SnSiO4 (space group P2) (+0.75% uniaxial strain along [010]) was studied in rigid-ion Morse (force field), where its V/N equals 16.2 Å3/atom.
Within rev-vdW-DF2, Ge$_{2}$In$_{2}$O$_{5}$ (space group #164) (in the unit cell of Ge$_{2}$Ga$_{2}$O$_{5}$) is found to have a directional harmonic mean hole mass ⟨1/m$_{h}$*⟩⁻¹ of 0.752 m_0.
Within DFT-PBEsol, Ni$_{5}$Te$_{8}$ (space group #164) is found to have a near-Fermi-level density of states (DOS, window half-width ≈ 0.4 eV) of 0.610 states/eV per atom.
Within DFT (LDA), NiPt (space group #166) is found to have a net spin moment of 0.48 μ_B/atom. In the lab, Ni0.5Pt0.5 (alloy, Fm-3m) shows a saturation moment per atom of 0.22 μB (average moment per atom).
Cs4PdNiAs4 (space group C2/m) was studied in PET-OMat-S (machine-learned potential), where its bulk modulus equals 15 GPa.
A nanosheet of AsSbSeTe$_{2}$ was studied in PET-OMat-S (machine-learned potential) (remark: without LO-TO splitting), where its highest optical phonon frequency at Γ equals 190 cm⁻¹.
Within DFT-PBEsol, CaLa$_{2}$Zr (space group #164) is found to have an E$_{f}$ of 0.16 eV per atom.
Within DFT-r2SCAN, orthorhombic Ag$_{2}$SO$_{4}$ is found to have a directional harmonic mean hole mass ⟨1/m$_{h}$*⟩⁻¹ of 1.331 m_0.
Within MACE-MPA-0 (machine-learned potential), MoSnSe$_{4}$ (space group #74) is found to have an E$_{f}$ of -0.33 eV per atom.
theta-TaN (space group #187) (+2.4% uniaxial deformation along [1$\bar{1}$00], cell otherwise fixed) was studied in MACE-MPA-0 (machine-learned potential) (remark: without LO-TO splitting), where its highest optical phonon frequency at Γ equals 415 cm⁻¹.
SrTiGa4 (space group P6/mmm) was studied in DFT-PBEsol, where its E$_{f}$ equals -0.33 eV per atom.
Zr$_{3}$GeO$_{8}$ (space group #215) was studied in rigid-ion Morse (force field), where its V/N equals 11.0 Å3/atom. Measurements on Zr3GeO8 (I-42m) find a volume of 10.91 Å³/atom (diffraction).
Ag$_{3}$PO$_{4}$ (space group #15) (biaxial ε$_{∥}$ = +2%, (010) plane) was studied in HSE06@PBE, where its calculated band-gap energy equals 1.65 eV.
ordered Sn$_{0.25}$Si$_{0.75}$ (space group #115) was studied in GFN1-xTB (tight binding), where its V/N equals 24.1 Å3/atom.
KBiSn$_{2}$O$_{6}$ (space group #12) was studied in PBEsol+U, where its calculated E$_{g}$ (direct) equals 1.921 eV.
Within DFT-PBEsol, Ti$_{2}$CN (space group #59) (+1.6% axial strain in the [010] direction) is found to have a V/N of 9.7 Å3/atom.
Within MACE-MPA-0 (machine-learned potential), Co$_{2}$NiSi$_{6}$ (space group #71) (+1% axial strain in the [001] direction) is found to have a V/N of 13.1 Å3/atom.
Mg$_{5}$ZnO$_{6}$ (space group #157) (under +2.25% shear between [11$\bar{2}$0] and [0001]) was studied in DFT-PBE, where its calculated E$_{g}$ (direct) equals 2.908 eV.
Within DFT (LDA), Na$_{2}$O (space group #224) (in the unit cell of Ag$_{2}$O) is found to have an elastic stiffness coefficient c$_{11}$ of 53.23 GPa, an elastic stiffness coefficient c$_{12}$ of 76.52 GPa and an elastic stiffness coefficient c$_{44}$ of 6.12 GPa.
Within SCAN, CrB-type VB (space group #63) is found to have a near-Fermi-level density of states (DOS, window half-width ≈ 0.2 eV) of 0.284 states/eV per atom and a mean Fermi speed of 4.044 10⁵ m/s.
Within DFT-PBEsol, LiRhPdBi (space group #216) is found to have an E$_{f}$ of -0.30 eV per atom.
Within DFT-PBEsol, ordered Sr$_{0.5}$Ca$_{0.5}$Mg$_{2}$ (space group #186) (biaxial ε$_{∥}$ = -1.5%, (0001) plane) is found to have a lattice parameter a of 6.215 angstrom, a c of 10.20 angstrom, a calculated density of 2.189 g/cm³, an average distance from each atom to its closest neighbor of 3.271 angstrom, a distance from magnesium to the closest atom in its first coordination shell of 3.073 angstrom and a distance from magnesium to the furthest atom in its first coordination sphere of 3.141 angstrom.
Within DFT-HSE06, BiSbTe3 (space group R3m) is found to have a calculated band-gap energy of 0.37 eV.
Within rVV10, GeBi$_{2}$Te$_{4}$ (space group #166) (at p = 2 GPa) is found to have a V/N of 32.3 Å3/atom. Experiment gives GeBi2Te4 (R-3m) at ambient pressure a volume of 29.61 Å³/atom (diffraction).
Within PW91, PbIn$_{2}$O$_{4}$ (space group #9) (remark: doubtful) is found to have an average electron effective mass of 0.96 m_0.
Co$_{3}$Cu$_{3}$Sb$_{2}$ (space group #115) was studied in DFT-PBEsol, where its V/N equals 13.0 Å3/atom.
Within PW91, ordered TaGe$_{0.5}$Si$_{1.5}$ (space group #38) (in the unit cell of W$_{2}$GeSi$_{3}$) is found to have a near-Fermi-level density of states (DOS, window half-width ≈ 0.2 eV) of 0.275 states/eV per atom.
CsBaI$_{3}$ (space group #221) (in the unit cell of CsPbI$_{3}$) was studied in HSE06@PBE, where its calculated band-gap energy equals 4.55 eV.
Within DFT-PBEsol, KLaHf$_{2}$O$_{6}$ (space group #123) (at p = 3 GPa) is found to have a V/N of 13.4 Å3/atom.
ordered Sn$_{0.5}$Ge$_{0.5}$O$_{2}$ (space group #65) (+3% biaxial strain in (001), no Poisson relaxation) was studied in PBE+D3(BJ), where its lowest zone-center optical phonon frequency (negative if imaginary) equals 129.8 cm⁻¹.
ordered PbGe$_{0.5}$Si$_{0.5}$O$_{4}$ (space group #35) was studied in MACE-MPA-0 (machine-learned potential), where its V/N equals 11.6 Å3/atom.
In$_{3}$P$_{2}$As (space group #44) was studied in DFT-PBEsol, where its total energy with respect to the Pmm2-ordered phase equals -1.300 meV per atom.